Calculated properties

formula & symmetry & method & volume per atom [Å³/atom] & experimental value \\
\hline
C12H14Cl2N2OSZn & P-1 & r²SCAN+rVV10 & 11 & - \\
C6H6FN & Pca2_1 & r²SCAN+rVV10 & 9 & volume = 9.41 Å³/atom (220 K, diffraction) \\
Cr3Li3GeO8 & R-3m & r²SCAN+U & 9 & - \\
AgZn7Ga4 & P-3m1 & r2SCAN & 16 & - \\